First-principles data

Mg₂Pd₃Sb (space group P3̄m1, trigonal), -1.2% (0001) biaxial strain by vdW-DF → volume per atom 17.8 Å3/atom
Be3Zn2O5 (space group R3m) by HSE → calculated minimum vertical band gap 3.238 eV [measured: Be0.6Zn0.4O (alloy, wurtzite, P63mc): band gap 5.01 eV]
Ba2TiSnS6 (space group R-3) by HSE → theoretical density 4.464 g/cm3, ⟨d_NN⟩ 2.574 Å, lattice parameter along the a axis 7.030 Å, length of lattice vector c 16.52 Å, mean separation ⟨d⟩ between tin and its 6 closest neighbors 2.547 Å, mean separation ⟨d⟩ between titanium and its 6 closest neighbors 2.431 Å
ordered Ga₀.₄Sc₀.₆N (space group R3m, rhombohedral) by MACE-MPA-0 (machine-learned potential) → ΔE_f -1.14 eV/atom
SrSnP (space group P4/nmm) by OFR2 → density of states within about 0.2 eV of the Fermi energy 0.270 states/eV per atom
PtGeS₂Se (space group C2/m, monoclinic) by r²SCAN+rVV10 → ΔE_f -0.45 eV/atom
Ta2Se (space group P4/nmm) by HSE → volume per atom 19.5 Å3/atom [measured: volume 18.67 Å³/atom (diffraction)]
W2CSi (space group Pmm2) by r²SCAN → volume per atom 13.1 Å3/atom
AlB2-type TiB2 (space group P6/mmm) by r²SCAN → ΔE_f -1.12 eV/atom [measured: formation enthalpy -72 kcal/mol (298 K)]
Hf2GeN4 (space group I-42d), +2.4% uniaxial strain along [001] by DD-RSH-CAM → calculated band-gap energy 3.20 eV
BaMg₃La₂ (space group P4/mmm, tetragonal), uniaxial [110] strain of -3% by HSE → volume per atom 34.2 Å3/atom
BiSb3SeTe5 (space group R3m) by HSE06+D3(BJ) → electron band mass 0.11 m₀
LaMo₂Sn₂C (space group P4/mmm, tetragonal) by GGA-PBEsol → bulk modulus B_0 147 GPa
LiCa2PSe (space group P4/mmm) by GGA-PBEsol → elastic constant C13 2.94 GPa, elastic constant C33 90.43 GPa, elastic constant C44 8.30 GPa, VRH Poisson's ratio 0.265
VGa (space group Cmcm, orthorhombic) by r²SCAN+rVV10 → density of states within about 0.2 eV of the Fermi energy 0.455 states/eV per atom, mean magnitude of the group velocity on the Fermi surface 3.184 10⁵ m/s
ZrPt2S2Te4 (space group P3m1), +1.5% biaxial strain in the (0001) plane by r²SCAN+rVV10 → lattice parameter along the a axis 3.900 Å, length of lattice vector c 16.71 Å, theoretical density 7.964 g/cm3, ⟨d_NN⟩ 2.680 Å, shortest Zr–neighbor distance in the first coordination shell 2.889 Å, longest Zr bond length in the first coordination shell 2.892 Å
Br₃F (space group Cmc2₁, orthorhombic) by DFT-LDA (remark: without LO-TO splitting) → highest Γ-point phonon frequency 369 cm⁻¹
Mg₄SSe₂Te (space group P4̄m2, tetragonal) by EV93 → calculated minimum vertical band gap 2.889 eV
CaAg₃Zn₂ (space group Cmmm, orthorhombic) by HSE → ΔE_f -0.21 eV/atom
H5NCl2 (space group Imm2) by mTASK (remark: doubtful) → hole effective mass m_h* harmonically averaged over directions 2.221 m₀
NbPtAl (space group F4̄3m, cubic) by GGA-PBEsol → bulk modulus B_0 179 GPa
LiCdTeI (space group R3m, rhombohedral) by mTASK → calculated band-gap energy 2.79 eV
ordered SnS₁.₅Te₀.₅ (space group Pm, monoclinic) by BEEF-vdW → ΔE_f -0.31 eV/atom
CoGe2 (space group Cmce), -1.5% biaxial strain in the (100) plane by PET-MAD-S 1.6 (machine-learned potential) → lowest zone-center optical phonon frequency (negative if imaginary) 117.0 cm⁻¹